C5H12Cl2N2Pd (P212121): calculated and measured properties

Volume. Calculations give 9.623 Å³/atom with r2SCAN+rVV10. In the lab it is 10.13 Å³/atom (150 K, diffraction).